First-principles data

crystal  space group  system  functional  remark  result  experiment
K3NaIr8Zn4Ge8  P4mm  element: Ge  r²SCAN  -  average screening contribution to the Ge 3d5/2 shift -0.22 eV  -
Mn2CoGe  Imm2  -  r²SCAN  -  ρ_calc 7.63 g/cm3; energy above the convex hull of competing phases 92 meV/atom; cohesive energy of the solid 3.89 eV/atom; N(EF) 0.56 per eV per atom  -
OsIr2  #71  (051) slab  r²SCAN  -  electron work function 5.21 eV  -
scandium oxide fluoride  #12  -  r²SCAN+rVV10  -  modulus of rigidity 30 GPa; tensile modulus 80 GPa  -
grossular (Ca3Al2Si3O12)  -  -  r²SCAN  -  energy gain upon hole self-trapping 0.77 eV; energy of the self-trapped hole level above the valence band maximum 2.03 eV  -
ZrCoBi  F-43m  -  r²SCAN  -  modulus of rigidity 70 GPa; tensile modulus 178 GPa  -
cubic perovskite SrNbO3  -  temperature: 1600  PET-MAD corrected by r²SCAN  -  spread in axial thermal expansivity (largest minus smallest) from 300 to 1600 K, by molecular dynamics with an interatomic potential corrected by density functional theory 0.0 ppm/K  -
rock-salt MgS  Fm-3m  -  HSE  -  calculated minimum direct band gap 4.82 eV  -
Ti3GeSi2  Pnma  -  r²SCAN  -  heat of formation -0.73 eV/atom  -
cadmium(II) iodide  #72  -  HSE06+D3  -  calculated minimum direct band gap 3.43 eV; ρ_calc 5.36 g/cm3; energy above the convex hull of competing phases 55 meV/atom  CdI2 (P63mc): smallest direct gap 3.8 eV (at an unstated temperature, by optical reflectivity, on a single crystal); CdI2 (α (C6), P-3m1): density 5.67 g/cm³
PbIn16Se7S16  #1  (100) slab  r²SCAN  may be polar  surface energy 0.38 J m-2  -
LiTaO2  #194  -  r²SCAN+rVV10  -  ρ_calc 9.51 g/cm3; cohesive energy of the solid 6.49 eV/atom  -